{"compound": "AlB2-type NbB2", "space_group": "P6/mmm", "method": "r2SCAN", "average DOS within approximately ±0.2 eV of the Fermi level [states/eV per atom]": 0.322, "average electron speed at the Fermi level [10⁵ m/s]": 8.589, "polycrystalline shear modulus in the Voigt-Reuss-Hill approximation [GPa]": 211.2, "isotropic Young's modulus in the Voigt–Reuss–Hill (VRH) scheme [GPa]": 512.2, "elastic stiffness c11 [GPa]": 609.5, "elastic stiffness c12 [GPa]": 127.5, "experimental value": "Young's modulus = 630 GPa"}
{"compound": "Zn2MgWO6", "space_group": "I4/m", "method": "r2SCAN", "remark": "without LO-TO splitting", "maximum zone-center phonon frequency (no LO-TO splitting) [cm-1]": 996}
{"compound": "Ti3Co3Ge2Si", "space_group": "P-6", "method": "PET-OMat-S (machine-learned potential)", "polycrystalline shear modulus in the Voigt-Reuss-Hill approximation [GPa]": 80.39, "isotropic Young's modulus in the Voigt–Reuss–Hill (VRH) scheme [GPa]": 208.0, "elastic stiffness c11 [GPa]": 260.4, "elastic stiffness c12 [GPa]": 107.0, "elastic stiffness c13 [GPa]": 132.8, "elastic stiffness c33 [GPa]": 246.6}
{"compound": "TiNbCo6", "space_group": "P4/mmm", "method": "PBE", "crystallographic density D_x [g/cm³]": 8.655, "average nearest-neighbor distance [angstrom]": 2.543, "lattice parameter along the a axis [angstrom]": 3.622, "unit-cell parameter c [angstrom]": 7.231, "average distance from the Nb site to its 12 nearest neighbors [angstrom]": 2.574}
{"compound": "InCl", "system": "2D form", "method": "PBE", "ionization potential (IP) [eV]": 5.23}
{"compound": "GaGe2SbTe5", "space_group": "P3m1", "method": "rev-vdW-DF2", "ΔH_f [eV/atom]": -0.12}
{"compound": "LiLaBi2", "space_group": "P4/nmm", "system": "uniaxial strain ε = -1.5% along [110]", "method": "r2SCAN", "remark": "doubtful", "average DOS within approximately ±0.2 eV of the Fermi level [states/eV per atom]": 0.157, "energy difference ΔE with respect to the unstrained lattice [meV/atom]": 2.069}
{"compound": "Fe3Ir4In", "space_group": "Pmmm", "method": "PBE", "net magnetization [μB/atom]": 1.54}
{"compound": "zinc-blende GaSb", "space_group": "F-43m", "method": "PBE", "estimated Vickers hardness (empirical correlation) [GPa]": 4.409, "longitudinal sound velocity v_l (polycrystalline) [km s⁻¹]": 3.986, "polycrystalline shear wave velocity [km s⁻¹]": 2.364, "θ_D from the mean sound velocity [K]": 249.7, "experimental value": "microindentation hardness = 4.48 GPa, longitudinal speed of sound = 4.26 km/s (298 K), transverse speed of sound = 2.52 km/s, Debye temperature = 265 K"}
{"compound": "Li3In2", "space_group": "R-3m", "method": "PBE", "average DOS within approximately ±0.2 eV of the Fermi level [states/eV per atom]": 0.217}
{"compound": "wurtzite BP", "space_group": "P63mc", "method": "HSE06", "theoretical direct band gap [eV]": 3.669, "experimental value": "BP (F-43m): smallest direct gap = 4.25 eV (film, photo- and electroreflectance)"}
{"compound": "Cs2RbInF6", "space_group": "Fm-3m", "system": "-1.5% uniaxial strain along [111]", "method": "r2SCANh", "theoretical E_gap [eV]": 7.34}
{"compound": "Al2AsSb", "space_group": "P3m1", "method": "revPBE", "θ_D from the mean sound velocity [K]": 318.7}
{"compound": "TaSbS8", "space_group": "P422", "method": "PET-OMat-S (machine-learned potential)", "remark": "without LO-TO splitting", "maximum zone-center phonon frequency (no LO-TO splitting) [cm-1]": 410}
{"compound": "WMo", "space_group": "Cmme", "system": "+1.6% biaxial strain in the (001) plane", "method": "PBEsol", "lattice parameter along the a axis [angstrom]": 3.190, "lattice constant b [angstrom]": 4.516, "unit-cell parameter c [angstrom]": 8.764, "crystallographic density D_x [g/cm³]": 14.72, "average nearest-neighbor distance [angstrom]": 2.705, "d_min(W–first shell) [angstrom]": 2.710}
{"compound": "anti-Ruddlesden-Popper Sr4P2O", "method": "PBE+D3(BJ)", "remark": "doubtful: it includes the strain energy of another functional's geometry", "ΔH_f [eV/atom]": -1.74}
{"compound": "CsPbClBr2", "space_group": "P4/mmm", "method": "PET-OMAD-S (machine-learned potential)", "average volume per atom [Å³ per atom]": 38.8}
{"compound": "SnGeN2", "space_group": "Ima2", "method": "r2SCAN", "average electron effective mass [m_0]": 0.27}
{"compound": "cubic LaAlO3", "space_group": "Pm-3m", "system": "+3% uniaxial strain along [001]", "method": "PBE", "average volume per atom [Å³ per atom]": 11.2, "experimental value": "unstrained LaAlO3 (Pm-3m): volume = 11.11 Å³/atom (diffraction)"}
{"compound": "KLiH2O2", "space_group": "Pm", "system": "-3% biaxial strain parallel to (100)", "method": "GW (G₀W₀@PBE)", "theoretical E_gap [eV]": 5.74}
{"compound": "ZrO2", "space_group": "Pca21", "system": "+0.5% biaxial strain in the (001) plane", "method": "LDA", "theoretical direct band gap [eV]": 3.940, "experimental value": "unstrained ZrO2 (monoclinic, P21/c): smallest direct gap = 5.3 eV (electron energy loss spectroscopy)"}
{"compound": "Mg3Zn2O5", "space_group": "R-3m", "system": "uniaxial strain ∥ [0001]: +3%, transverse dimensions constant", "method": "MACE-MPA-0+D3(BJ) (machine-learned potential)", "energy difference ΔE with respect to the unstrained lattice [meV/atom]": 8.285, "σ (uniaxial, tension positive) [GPa]": 9.118}
{"compound": "2H-SiC", "system": "+1.5% biaxial strain parallel to (10-10)", "method": "PBEsol+D3(BJ)", "energy difference ΔE with respect to the unstrained lattice [meV/atom]": 7.281, "half-trace of the in-plane stress tensor (compression negative) [GPa]": 8.107}
{"compound": "tetragonal WO3", "space_group": "P4/nmm", "method": "PBE", "remark": "doubtful: it includes the strain energy of another functional's geometry", "energy per atom referenced to the P21/c structure [meV/atom]": 6.26}